Compound, Symmetry, System, experiment, Theory, Remark, Result
Cu2CdSnSe3S, Cm, neutral Cu vacancy (V_Cu), -, r2SCAN, -, net magnetic moment of the vacancy supercell relative to the pristine supercell 0.00 Bohr magnetons
InSn2(PO4)2F5, P21/c, -, -, r2SCAN, -, magnetization M 0.00 μB per atom
BiGaF8, C2/m, -, -, "r²SCAN+rVV10, averaged at 300 K", -, average hole effective mass 26.41 m_0
BaAg2SiSe4, I-42m, "(100) surface, slab: large", -, the study of adsorption in HSE06 (starting from r²SCAN's structures), -, CO adsorption energy (HSE06) -0.21 eV
Na5Y4Si4O17, I-4, -, -, r2SCAN, -, mean atomic volume 12.1 A^3/atom
Cu2HgSnTe4, Cmcm, -, "Cu2HgSnTe4 (tetragonal, I-42m): density = 6.7539 g/cm³ (calculated from lattice parameters, X-ray diffraction)", r²SCAN+rVV10, -, density ρ 6.34 g/cm3; formation energy with respect to competing phases 70 meV per atom; cohesive energy of the solid 2.91 eV/atom; D(EF) 0.02 per eV per atom
Be5TiN4, Pbcm, -, -, HSE06, -, theoretical minimum direct band gap 1.69 eV
SrSiO3, P63/mmc, -, "SrSiO3 (C2/c): volume = 14.92 Å³/atom (293 K, diffraction)", r2SCAN, -, mean atomic volume 11.6 A^3/atom
TiVC2, I41/amd, (001) slab, -, r2SCAN, -, E_surf 1.51 J/m^2
copper aluminum telluride (CuAlTe2), I-42d, -, "band gap = 2.06 eV, band gap = 2.06 eV", HSE06, -, theoretical minimum direct band gap 2.26 eV; theoretical band gap with SOC 2.04 eV
U2Pt2Sn, P42/mnm, -, -, r2SCAN, the magnetic order is undecided, "largest atomic magnetic moment 2.17 Bohr magnetons; spontaneous magnetization 0.01 T; spin polarization ratio at the Fermi energy (absolute value) 24 %; lowest energy among non-FM spin configurations, referenced to FM -7 meV per magnetic atom"
HfPd2Cu, I4/mmm, -, -, r2SCAN, -, mean atomic volume 15.2 A^3/atom